[WC] InTe, sheet: lowest optical phonon at the zone centre (negative if imaginary) = 30.34 cm⁻¹
[LDA] MgZnF₄ (space group Cmmm, no. 65), +1.6% uniaxial strain along [010]: lowest optical phonon at the zone centre (negative if imaginary) = 60.17 cm⁻¹
[PBE] HfTiO₄ (hafnium titanate) (space group I4̄m2, no. 119), +2.25% shear strain between [110] and [001] (remark: doubtful: the cells may differ in a second way, such as a distortion that only some of them made, so their differences needn't come from the stated change): lowest optical phonon at the zone centre (negative if imaginary) = 84.58 cm⁻¹, mean electronic relative permittivity = 5.122, long-wavelength refractive index (mean over directions) = 2.263; vs experiment: HfTiO4 (orthorhombic, Pbcn): refractive index 2.08 (film, at 550 nm, as deposited, XPS Hf:Ti 0.48:0.52)
[PBEsol] NbReS₄, nanosheet: lowest optical phonon at the zone centre (negative if imaginary) = 145.2 cm⁻¹
[CHGNet 0.3.0 (machine-learned potential)] Li₄WO₄ (space group I4/m, no. 87): lowest optical phonon at the zone centre (negative if imaginary) = 111.3 cm⁻¹
[SevenNet-0+D3(BJ) (machine-learned potential)] rhombohedral Ba₂BiTaO₆: lowest optical phonon at the zone centre (negative if imaginary) = 27.97 cm⁻¹
[PBEsol] A15 Nb₃Pt, at 8 GPa: lowest optical phonon at the zone centre (negative if imaginary) = 73.65 cm⁻¹
[PBE] wurtzite boron nitride, at 4 GPa: lowest optical phonon at the zone centre (negative if imaginary) = 475.4 cm⁻¹, mean electronic relative permittivity = 4.545, long-wavelength refractive index (mean over directions) = 2.132, birefringence (extraordinary less ordinary index) = 0.037; vs experiment: BN (hexagonal layered (hBN), P63/mmc) at ambient pressure: size of the birefringence 0.9 (single crystal, at 250 nm, optically negative, imaging spectroscopic ellipsometry); BN (phase not stated) at ambient pressure: refractive index 2.117 (at 589 nm, cation coordination 4, mean if anisotropic); BN (zincblende, F-43m) at ambient pressure: electronic permittivity 4.5
[PBE] CuAu-ordered InGaP₂ (space group P4̄m2, no. 115): lowest optical phonon at the zone centre (negative if imaginary) = 80.71 cm⁻¹
[PBE] 2H-gallium monoarsenide: lowest optical phonon at the zone centre (negative if imaginary) = 55.07 cm⁻¹
[LDA] WMo3S8 (space group Imm2): lowest optical phonon at the zone centre (negative if imaginary) = 35.98 cm⁻¹
[rigid-ion Morse (force field)] Li2O (space group Pn-3m): lowest optical phonon at the zone centre (negative if imaginary) = -61.00 cm⁻¹
[MACE-MPA-0 (machine-learned potential)] SnO2 (space group P3221), on the lattice of TiO2: lowest optical phonon at the zone centre (negative if imaginary) = 72.45 cm⁻¹
[PBEsol] InGaSb₂ (space group P3m1, no. 156): lowest optical phonon at the zone centre (negative if imaginary) = 30.49 cm⁻¹
[PBEsol] YRh₃C (space group Pm3̄m, no. 221), +1.5% uniaxial strain along [111]: lowest optical phonon at the zone centre (negative if imaginary) = 102.3 cm⁻¹
[SevenNet-0 (machine-learned potential)] Li₇TiO₆ (space group R3, no. 146): lowest optical phonon at the zone centre (negative if imaginary) = 125.9 cm⁻¹